Q: What does optB88-vdW give for Tl2TeI6 in P21/c?
A: The cell volume per atom is 41.0 Å³/atom.
As measured, Tl2TeI6 (P21/c) has a volume of 40.12 Å³/atom (diffraction).

Q: What does DFT-r2SCAN give for 3R-ZrCl2?
A: The cell volume per atom is 22.5 Å³/atom.
In experiments on it, the volume is 21.33 Å³/atom (diffraction).

Task: estimate the DFT-r2SCAN result for Ga2Sn2S5 in Pna21.
Answer: cell volume per atom 24.2 Å³/atom
In the lab, Ga2Sn2S5 (Pna21) shows a volume of 23.33 Å³/atom (diffraction).

Q: What does RPBE give for CuRb2Cl4 in #64?
A: The cell volume per atom is 34.2 Å³/atom.
Measurements on it find a volume of 28.70 Å³/atom (diffraction).

Task: estimate the r2SCAN0 result for half-Heusler SnIrMn.
Answer: cell volume per atom 19.4 Å³/atom
In experiments on SnIrMn (F-43m), the volume is 19.69 Å³/atom (diffraction).

Q: What does DFT (LDA) give for CdCeCsSe3 in #63?
A: The cell volume per atom is 30.5 Å³/atom.
In experiments on CdCeCsSe3 (Cmcm), the volume is 32.91 Å³/atom (153 K, diffraction).

Task: estimate the PET-OMATPES (a learned potential that was trained on r2SCAN), at its own relaxed structure and not DFT's result for tarapacaite (CrK2O4).
Answer: cell volume per atom 16.5 Å³/atom
Experiment gives it a volume of 16.84 Å³/atom (diffraction).

Q: What does r2SCANh give for orthorhombic LaInO3 in Pnma?
A: The cell volume per atom is 14.0 Å³/atom.
As measured, it has a volume of 13.97 Å³/atom (295 K, diffraction).

Q: What does r2SCANh give for Nb6K4O17 in #33?
A: The cell volume per atom is 15.5 Å³/atom.
In experiments on it, the volume is 15.55 Å³/atom (diffraction).

Task: estimate the r2SCAN+D4 result for epsilon-SnCu3 in #63.
Answer: cell volume per atom 13.8 Å³/atom
When SnCu3 (Cmcm) is measured, the volume is 14.29 Å³/atom (293 K, diffraction).

Q: What does vdW-DF-cx give for double hexagonal close-packed La?
A: The cell volume per atom is 33.9 Å³/atom.
In the lab, it shows a volume of 37.42 Å³/atom (diffraction).

Task: estimate the DFT-r2SCAN result for CrLiGe2O6 in #14.
Answer: cell volume per atom 10.8 Å³/atom
As measured, it has a volume of 10.79 Å³/atom (295 K, diffraction).

Q: What does BLYP give for K2Mn(SO4)2·2H2O in P-1?
A: The cell volume per atom is 13.0 Å³/atom.
Experiment gives it a volume of 11.94 Å³/atom (diffraction).

Task: estimate the RPBE result for KFeO2 in Pbca.
Answer: cell volume per atom 16.8 Å³/atom
Experimentally, KFeO2 (Pbca) has a volume of 15.55 Å³/atom (diffraction).

Q: What does revPBE give for Cu4YBa2O8 in #65?
A: The cell volume per atom is 14.3 Å³/atom.
As measured, it has a volume of 13.49 Å³/atom (295 K, diffraction).

Task: estimate the PET-MAD (a learned potential that was trained on r2SCAN), at its own relaxed structure and not DFT's result for wurtzite InN in #186.
Answer: cell volume per atom 15.6 Å³/atom
When it is measured, the volume is 15.39 Å³/atom (diffraction).